First-principles data

Q: What does DFT-PBEsol give for AgPtAu6 (I4/mmm, no. 139)?
A: The elastic constant C33 is 201.3 GPa, the elastic constant C44 is 48.75 GPa, the Poisson's ratio (Hill average) is 0.419, the longitudinal speed of sound in a polycrystal is 3.449 km/s, the transverse speed of sound in a polycrystal is 1.285 km/s and the elastic Debye temperature is 170.1 K.

Task: estimate the DFT-PBEsol result for MgZn5Se2Te4 (P3m1, no. 156).
Answer: elastic constant C33 100.9 GPa, elastic constant C44 15.61 GPa, Poisson's ratio (Hill average) 0.321, longitudinal speed of sound in a polycrystal 3.858 km/s, transverse speed of sound in a polycrystal 1.981 km/s and elastic Debye temperature 220.8 K

Task: estimate the DFT-PBEsol result for bismuth sulfide (R-3c, no. 167).
Answer: elastic constant C33 64.32 GPa, elastic constant C44 16.93 GPa, Poisson's ratio (Hill average) 0.405, longitudinal speed of sound in a polycrystal 3.321 km/s, transverse speed of sound in a polycrystal 1.326 km/s and elastic Debye temperature 148.8 K
Experiment gives Bi2S3 (Pnma) a longitudinal speed of sound of 2.864 km/s and a transverse speed of sound of 1.6 km/s.

Q: What does DFT-PBEsol give for Pd9AgBi2 (P4/mmm, no. 123)?
A: The elastic constant C33 is 197.1 GPa, the elastic constant C44 is 68.08 GPa, the Poisson's ratio (Hill average) is 0.367, the longitudinal speed of sound in a polycrystal is 4.217 km/s, the transverse speed of sound in a polycrystal is 1.931 km/s and the elastic Debye temperature is 256.1 K.

Q: What does BEEF-vdW give for Al2TeSe (P3m1, no. 156)?
A: The elastic constant C33 is 14.71 GPa, the elastic constant C44 is 3.50 GPa and the Poisson's ratio (Hill average) is 0.245.

Q: What does HSE03 give for TiCrN (P4/nmm, no. 129)?
A: The elastic constant C33 is 515.7 GPa, the elastic constant C44 is 146.6 GPa, the Poisson's ratio (Hill average) is 0.247, the longitudinal speed of sound in a polycrystal is 9.187 km/s, the transverse speed of sound in a polycrystal is 5.327 km/s and the elastic Debye temperature is 814.0 K.

Q: What does DFT-PBEsol give for ZrCr2AlC2 (P63/mmc, no. 194) (at the lattice parameters of TiCr2AlC2)?
A: The elastic constant C33 is 440.0 GPa, the elastic constant C44 is 203.3 GPa, the Poisson's ratio (Hill average) is 0.259, the longitudinal speed of sound in a polycrystal is 8.757 km/s, the transverse speed of sound in a polycrystal is 4.994 km/s and the elastic Debye temperature is 752.8 K.

Q: What does DFT-HSE06 give for LiAgAl2Se4 (I-4, no. 82) (at the lattice parameters of LiAgGa2Se4)?
A: The elastic constant C33 is 60.13 GPa, the elastic constant C44 is 27.92 GPa, the Poisson's ratio (Hill average) is 0.305, the longitudinal speed of sound in a polycrystal is 4.147 km/s, the transverse speed of sound in a polycrystal is 2.198 km/s and the elastic Debye temperature is 252.6 K.